Simulation summary

Task: estimate the DFT (PBE) result for Co4Cu3Al7 (P3m1, trigonal) (under uniaxial strain of +0.8% in the [11-20] direction).
Answer: density of states within about 0.4 eV of the Fermi energy 0.634 states/eV per atom, spin polarization near the Fermi level -30.96 %, maximum site-projected spin moment 1.180 Bohr magnetons, ΔE vs. the undeformed cell 0.352 meV per atom and uniaxial stress (tension positive) 1.027 GPa

Q: What does DFT-LDA give for galena (PbS) (Fm-3m, cubic)?
A: The volume is 25.0 Å3/atom.
When it is measured, the volume is 26.06 Å³/atom (250 K, diffraction).

Q: What does rSCAN give for a nanosheet of ZrSn3S8 (strained -1.2% along both in-plane axes)?
A: The electron affinity is 5.86 eV.

Q: What does DFT (PBE) give for ordered Ga0.5Al0.5As (P-4m2, tetragonal) (cell parameters taken from GaAlP2)?
A: The avg. NN distance rNN is 2.383 Å and the mean As-site bond distance (CN = 4) is 2.384 Å.

Q: What does HSE06@PBE give for a nanosheet of SnSb2Te4?
A: The VBM depth below vacuum is 4.75 eV.

Task: estimate the DFT (PBEsol) result for Sc2InAl2N5 (I4/mmm) (-1% uniaxial strain along [001]).
Answer: electron effective mass m* 0.28 m₀

Q: What does DFT (PBEsol) give for Hg5ZnP2BiAs (Amm2, orthorhombic)?
A: The formation energy is 0.17 eV per atom.

Q: What does DFT (PBE) give for VRuSi (F-43m, cubic)?
A: The volume is 15.6 Å3/atom.

Task: estimate the LAK result for Cd4Zn2SSe5 (P3m1, trigonal) (biaxially strained by -1.5% in the (0001) plane).
Answer: electron effective mass m* 0.14 m₀

Q: What does DFT (PBE) give for FePtNi2 (Pmm2, orthorhombic)?
A: The distance from Fe to its farthest first-shell neighbor is 2.717 Å.

Q: What does PET-OMAD-S (machine-learned potential) give for TiWO5 (I4mm, tetragonal)?
A: The volume is 17.4 Å3/atom.

Task: estimate the DFT-LDA result for ordered Si0.125Ge0.875 (Amm2, orthorhombic) ([100]–[010] shear strain: +2.4%).
Answer: calculated energy gap 0.21 eV

Q: What does DFT (PBE) give for K2SbNbO6 (Pmm2, orthorhombic)?
A: The electron effective mass m* is 0.23 m₀.

Q: What does PBE+U give for BaPr3Ni2O8 (Amm2) (remark: 4f levels left out)?
A: The calculated k-mesh bandgap (can be wider than the actual bandgap, values under 0.1 eV given as 0) is 0.59 eV.

Task: estimate the DFT-LDA result for MgZn2O3 (Cm, monoclinic).
Answer: lattice parameter along the a axis 16.68 Å, lattice constant b 3.222 Å, lattice constant c 5.116 Å, theoretical density 4.906 g cm⁻³, avg. NN distance rNN 1.949 Å and conventional-cell β 90.00 °

Task: estimate the MACE-MPA-0 (machine-learned potential) result for BaAgBi (P63/mmc, hexagonal).
Answer: bulk modulus B0 29 GPa

Q: What does rSCAN give for NiS (P63/mmc) (on the lattice of NiSe)?
A: The magnetization M is 0.74 μ_B/atom.

Q: What does MS2 give for B2 RhAl (Pm-3m)?
A: The volume is 13.1 Å3/atom.

Task: estimate the DFT-LDA result for InBi (F-43m, cubic) (remark: doubtful).
Answer: density of states within about 0.2 eV of the Fermi energy 0.106 states/eV per atom

Task: estimate the rigid-ion Morse (force field) result for ordered Mg0.5Zn0.5O (P3m1, trigonal) (biaxially strained by +1.6% in the (0001) plane).
Answer: volume 11.9 Å3/atom

Task: estimate the DFT (PBEsol) result for a nanosheet of HgGaSSe (strained -1% along both in-plane axes).
Answer: density of states within about 0.2 eV of the Fermi energy 0.345 states/eV per atom

Q: What does DFT (PBE) give for La3YO6 (P3m1, trigonal) (biaxially strained by +1% in the (0001) plane)?
A: The out-of-plane strain ε⊥ for the (0001) orientation is -1.142 %.

Task: estimate the DFT (PBE) result for B2NAs (R3m) (on the lattice of B2NP).
Answer: density of states within about 0.2 eV of the Fermi energy 0.060 states/eV per atom

Q: What does DFT (PBE) give for SnSiN2O (Cc, monoclinic) (remark: doubtful: it includes the strain energy of another functional's geometry)?
A: The formation energy is -0.78 eV per atom.